formula & symmetry & case & theory & remark & theoretical E$_{gap}$ [eV] & expt. \\
\hline
AgAuCuSn & - & (010) thin film, thickness ≈ 9 Å, indices referred to the ordered cell, Pd substituted for the outermost Ag & HSE06 & - & 0.00 & - \\
Ca$_{2}$Sr$_{6}$NiPd & Amm2, orthorhombic & - & PBEsol & - & 0.00 & - \\
Zr$_{5}$Ni$_{2}$ & C2/c, monoclinic & - & PBEsol & - & 0.00 & - \\
NbRh & P2/m & - & PBEsol & - & 0.00 & NbRh (L1_0, P4/mmm): band gap = 0 eV (a metal, no gap) \\
CaPS$_{3}$ & R$\bar{3}$, rhombohedral & free-standing 2D crystal, N = 4 layers & HSE06+D3 & - & 3.94 & - \\
YRhAu$_{2}$ & I4/mmm, tetragonal & (100)-oriented surface, 4.0 Å slab & PBEsol & - & 0.00 & - \\
BaTiO3 & C2/c & (001) surface, 5.9 Å film & r²SCAN & - & 4.24 & bulk BaTiO3 (perovskite, P4mm): band gap = 3.3 eV (approximate) \\
As$_{4}$Te$_{3}$ & C2/m, monoclinic & - & SG4 & - & 0.00 & - \\
Ta$_{3}$GaN & Cmcm, orthorhombic & - & PBEsol & - & 0.00 & - \\
Ru$_{2}$GeSi & Fm$\bar{3}$m, cubic & - & HSE06 & - & 0.00 & RuSi0.5Ge0.5 (alloy, P213): band gap = 0.2 eV (electrical transport) \\
ScNi$_{2}$B$_{2}$C & I4/mmm, tetragonal & (100)-oriented surface, 6.7 Å slab & HSE06 & - & 0.00 & bulk ScNi2B2C (I4/mmm): band gap = 0 eV (a metal, no gap) \\
CuMoO$_{4}$-III & P$\bar{1}$, triclinic & - & HSEsol & not the ground state & 2.46 & - \\
CsRbBr$_{2}$F$_{2}$ & I4mm, tetragonal & - & optB88-vdW & - & 2.39 & - \\
Ca$_{2}$Ni$_{3}$O$_{8}$ & C2/m, monoclinic & (110)-oriented surface, 15.0 Å slab & PBEsol & - & 0.18 & - \\
MgZn3Se3Te & P3m1 & (11-20) surface, 4.1 Å film & HSE06 & - & 3.68 & - \\
BiAsSe$_{2}$Te & C2/m, monoclinic & - & LDA & - & 0.23 & - \\
CoAl$_{5}$ & P$\bar{3}$m1, trigonal & (10$\bar{1}$0)-oriented surface, 9.7 Å slab & r²SCAN & - & 0.00 & - \\
La3Co3Sb & P63/m & - & PBEsol+DMFT & - & 0.00 & - \\
HfPTe & Immm, orthorhombic & (100)-oriented surface, 10.8 Å slab & HSEsol & - & 0.30 & - \\
ThAgAsO & P4/nmm, tetragonal & - & r²SCAN & - & 0.21 & - \\
AgBi$_{2}$F$_{8}$ & C2/m, monoclinic & (110)-oriented surface, 10.5 Å slab & HSE06 & - & 0.00 & - \\
CoPd & - & (0001) thin film, roughly 8 Å in thickness, a {111} face of the cubic parent, outermost palladium substituted with silver & rMS-RPBEl & - & 0.00 & - \\
TlMnVCl$_{6}$ & P312, trigonal & (11$\bar{2}$0)-oriented surface, 12.6 Å slab & HSE06 & - & 2.56 & - \\
Fe4PdNi5 & Pmmm & - & r²SCAN & - & 0.00 & - \\